DFT results

## LaHf2N3 in P63/mmc
r2SCAN results
formation energy: -1.82 eV per atom

## spinel cobalt chromite in Fd3̄m, #227
r2SCAN results
formation energy: -2.13 eV per atom
measured: formation enthalpy = -1430 kJ/mol (298 K, thermochemical tables)

## eta8-Cu₅Sn₄
r2SCAN results
formation energy: 0.02 eV per atom

## ScAu₃Zn₂ in P3̄m1, #164
r2SCAN results
formation energy: -0.50 eV per atom